Calculated properties

cassiterite (SnO₂) ([001] axis strained uniaxially by -1%) was studied in PET-OMat-S (machine-learned potential) (remark: without LO-TO splitting), where its top zone-centre optical mode equals 708 1/cm. Experimentally, unstrained SnO2 (rutile, P42/mnm) has a highest zone-centre phonon of 776 cm⁻¹ (B2g Raman).

Within r2SCAN, TiW (Pm3̄m) ((001) plane strained biaxially by +1%) (remark: without LO-TO splitting) is found to have a top zone-centre optical mode of 247 1/cm.

Within r2SCAN, MgRh₂Al (Fm3̄m) (remark: without LO-TO splitting) is found to have a top zone-centre optical mode of 346 1/cm.

NiHg₄ (Im3̄m) (under 3 GPa) was studied in r2SCAN (remark: without LO-TO splitting), where its top zone-centre optical mode equals 230 1/cm.

Within PET-MAD-S 1.6 (machine-learned potential), TaTe4 (P4/mcc) (remark: without LO-TO splitting) is found to have a top zone-centre optical mode of 168 1/cm.

PbGe₇ (Pmm2) was studied in PET-MAD-S 1.6 (machine-learned potential) (remark: without LO-TO splitting), where its top zone-centre optical mode equals 278 1/cm.

MgZnO₂ (R3̄m) ([112̄0] axis strained uniaxially by +0.5%) was studied in PBEsol (remark: without LO-TO splitting), where its top zone-centre optical mode equals 612 1/cm.

berndtite (SnS₂) (P3̄m1) ((0001) plane strained biaxially by +2.4%) was studied in PBE+D3(BJ) (remark: without LO-TO splitting), where its top zone-centre optical mode equals 316 1/cm. In experiments on unstrained SnS2 (P-3m1), the highest zone-centre phonon is 339 cm⁻¹ (single crystal, room-temperature far-infrared reflectivity).

Within PET-OMat-S (machine-learned potential), VNb₂MoSi₈ (P4/mmm) (remark: without LO-TO splitting) is found to have a top zone-centre optical mode of 389 1/cm.

Within PET-OMat-S (machine-learned potential), NiAs-type CrSb (remark: without LO-TO splitting) is found to have a top zone-centre optical mode of 248 1/cm.

Within GFN1-xTB (tight binding), Sn2Ge3Si3 (Cm) (remark: without LO-TO splitting) is found to have a top zone-centre optical mode of 426 1/cm.

MgCdHgSe₃ (P3m1) was studied in PBEsol+D3(BJ) (remark: without LO-TO splitting), where its top zone-centre optical mode equals 292 1/cm.